[PBE] Ga2PAs (Pm), Pm order with 56% unlike pairs: atomic volume = 22.6 Å3/atom
[PBE] MnPtIn (P63/mmc): mean density of states in a window of roughly ±0.2 eV centred on EF = 0.546 states/eV per atom, spin polarization near EF = -34.89 %, max. atomic spin moment ms = 3.809 Bohr magnetons
[LDA] Al2B4N5As (Cm): calculated electronic band gap = 0.00 eV
[PET-OMAD-S (machine-learned potential)] Ga3Al3AsSb5 (P3m1) (remark: without LO-TO splitting): highest phonon wavenumber at q = 0 (without LO–TO splitting) = 346 cm^-1
[PET-OMat-S (machine-learned potential)] Li4AuCuSb2 (R3m), +2% biaxial strain in the (0001) plane: atomic volume = 17.5 Å3/atom
[PBEsol] Ba2TiNbO6 (P4/mmm): minimum optical phonon frequency ω_min at the Γ point (imaginary modes negative) = 98.20 cm^-1
[PBE] TiCo2PtSi4 (Pm), -1% axial strain in the [100] direction: distance from Pt to its farthest first-shell neighbor = 2.902 Å, average lateral strain = 0.530 %
[PBE] cubic Ag2O (Pn-3m): atomic volume = 18.6 Å3/atom [measured: volume = 17.50 Å³/atom (diffraction)]
[PET-OMat-S (machine-learned potential)] Mn2PCl (P3m1) (remark: not the ground state; without LO-TO splitting): highest phonon wavenumber at q = 0 (without LO–TO splitting) = 502 cm^-1
[PBEsol] HfSi5C6 (P3m1) (remark: without LO-TO splitting): highest phonon wavenumber at q = 0 (without LO–TO splitting) = 899 cm^-1
[PBEsol] ScAl3O6 (R3), +2.4% uniaxial strain along [0001] (remark: without LO-TO splitting): highest phonon wavenumber at q = 0 (without LO–TO splitting) = 694 cm^-1
[PBE] hcp iridium (P63/mmc), -3% (11-20) biaxial strain: strain perpendicular to the (11-20) plane = 2.827 %